Simulation summary

PdNiO2 in R-3m, +1% biaxial strain in the (0001) plane, other dimensions held / r²SCAN+SOC / mean density of states in a window of roughly ±0.2 eV centred on E<sub>F</sub>: 0.599 states/eV per atom / Fermi-surface average of v<sub>F</sub>: 3.020 10⁵ m/s / strain energy: 2.670 meV atom⁻¹ / mean in-plane normal stress in the tension-positive convention: 3.927 GPa
Pt<sub>5</sub>GaP in P4/mmm, keeping the Pt<sub>5</sub>SnP lattice / DFT-r2SCAN / mean density of states in a window of roughly ±0.2 eV centred on E<sub>F</sub>: 0.179 states/eV per atom
Zr<sub>4</sub>NiCo in I422 / r²SCAN+rVV10 / mean density of states in a window of roughly ±0.2 eV centred on E<sub>F</sub>: 1.118 states/eV per atom
Y2TiNbGe2 in P-4m2, on the lattice of Sc2TiNbGe2 / LAK / mean density of states in a window of roughly ±0.2 eV centred on E<sub>F</sub>: 0.734 states/eV per atom / largest local magnetic moment (spin contribution): 0.000 μB
CdSb2 in I4122, +0.75% biaxial strain in the (110) plane / optB86b-vdW / mean density of states in a window of roughly ±0.2 eV centred on E<sub>F</sub>: 0.154 states/eV per atom
Ti<sub>2</sub>ZnN in R-3m / optB88-vdW / mean density of states in a window of roughly ±0.2 eV centred on E<sub>F</sub>: 0.718 states/eV per atom / Fermi-surface average of v<sub>F</sub>: 2.661 10⁵ m/s
W3TiC4 in Pmm2 / DFT-HSE06 / mean density of states in a window of roughly ±0.2 eV centred on E<sub>F</sub>: 0.361 states/eV per atom
1T-VS<sub>2</sub> in P-3m1, under uniaxial strain of -1.2% in the [11-20] direction / r²SCAN-L / mean density of states in a window of roughly ±0.2 eV centred on E<sub>F</sub>: 0.399 states/eV per atom / Fermi-surface average of v<sub>F</sub>: 2.391 10⁵ m/s / spin polarisation in the vicinity of the Fermi level: 19.69 % / largest local magnetic moment (spin contribution): 0.931 μB
TiPt<sub>8</sub> in I4/mmm / HISS / mean density of states in a window of roughly ±0.2 eV centred on E<sub>F</sub>: 0.692 states/eV per atom
PtSnS<sub>2</sub>Te<sub>2</sub> in P3m1 / r²SCAN+D3(BJ) / mean density of states in a window of roughly ±0.2 eV centred on E<sub>F</sub>: 0.234 states/eV per atom
CoMg in Pm-3m / LAK / mean density of states in a window of roughly ±0.2 eV centred on E<sub>F</sub>: 0.485 states/eV per atom / Fermi-surface average of v<sub>F</sub>: 7.332 10⁵ m/s / spin polarisation in the vicinity of the Fermi level: -33.81 % / largest local magnetic moment (spin contribution): 1.867 μB
Sc<sub>2</sub>Zr<sub>2</sub>Cd in I4/mmm / revTPSS / mean density of states in a window of roughly ±0.2 eV centred on E<sub>F</sub>: 1.024 states/eV per atom
SnSi<sub>4</sub>Ge<sub>2</sub>C in Pm, (001) biaxial strain, ε<sub>∥</sub> = +2%, ε<sub>⊥</sub> = 0 / DFT (LDA) / mean density of states in a window of roughly ±0.2 eV centred on E<sub>F</sub>: 0.108 states/eV per atom / strain energy: 9.432 meV atom⁻¹ / mean in-plane normal stress in the tension-positive convention: 3.980 GPa
Cu<sub>3</sub>PO<sub>4</sub> in P-43m / DFT-r2SCAN / mean density of states in a window of roughly ±0.2 eV centred on E<sub>F</sub>: 0.214 states/eV per atom
TiMoN2 in Amm2, on the lattice of WMoN2 / DFT-r2SCAN / mean density of states in a window of roughly ±0.2 eV centred on E<sub>F</sub>: 0.177 states/eV per atom
ordered Sn<sub>0.5</sub>Ge<sub>2.5</sub>C in Cmm2, at p = 4 GPa / HSE12s / mean density of states in a window of roughly ±0.2 eV centred on E<sub>F</sub>: 0.069 states/eV per atom
CaLaCoCu in Amm2 / DFT-r2SCAN / mean density of states in a window of roughly ±0.2 eV centred on E<sub>F</sub>: 0.720 states/eV per atom
Sn<sub>2</sub>Si<sub>7</sub>C in R3m, (0001) biaxial strain, ε<sub>∥</sub> = +1.5%, ε<sub>⊥</sub> = 0 / OFR2 / mean density of states in a window of roughly ±0.2 eV centred on E<sub>F</sub>: 0.070 states/eV per atom
CdMnP in P4/nmm / DFT-HSE06 / mean density of states in a window of roughly ±0.2 eV centred on E<sub>F</sub>: 0.191 states/eV per atom / spin polarisation in the vicinity of the Fermi level: -56.99 % / largest local magnetic moment (spin contribution): 4.127 μB
Ba<sub>3</sub>MgO in Pm-3m, (001) biaxial strain, ε<sub>∥</sub> = +2%, ε<sub>⊥</sub> = 0 / DFT-r2SCAN / mean density of states in a window of roughly ±0.2 eV centred on E<sub>F</sub>: 0.915 states/eV per atom / strain energy: 4.886 meV atom⁻¹ / mean in-plane normal stress in the tension-positive convention: 1.053 GPa
PtNi in R-3m, on the lattice of CuNi / DFT-PBEsol / mean density of states in a window of roughly ±0.2 eV centred on E<sub>F</sub>: 1.313 states/eV per atom / Fermi-surface average of v<sub>F</sub>: 3.831 10⁵ m/s / spin polarisation in the vicinity of the Fermi level: -47.91 % / largest local magnetic moment (spin contribution): 0.604 μB; vs experiment: unstrained Ni0.5Pt0.5 (alloy, Fm-3m): ordered moment 0.28 μB (for Ni, magnetic diffuse neutron scattering)
PtNiAgAl<sub>3</sub> in P4mm / AM05 / mean density of states in a window of roughly ±0.2 eV centred on E<sub>F</sub>: 0.294 states/eV per atom
HfZrSe<sub>2</sub>Te<sub>2</sub> in C2/m, biaxial ε<sub>∥</sub> = -0.8%, (100) plane / r²SCAN+D3(BJ) / mean density of states in a window of roughly ±0.2 eV centred on E<sub>F</sub>: 0.104 states/eV per atom / strain energy: 1.323 meV atom⁻¹ / mean in-plane normal stress in the tension-positive convention: -0.883 GPa
Ti<sub>2</sub>MoNi in P4/mmm / DFT-r2SCAN / mean density of states in a window of roughly ±0.2 eV centred on E<sub>F</sub>: 0.886 states/eV per atom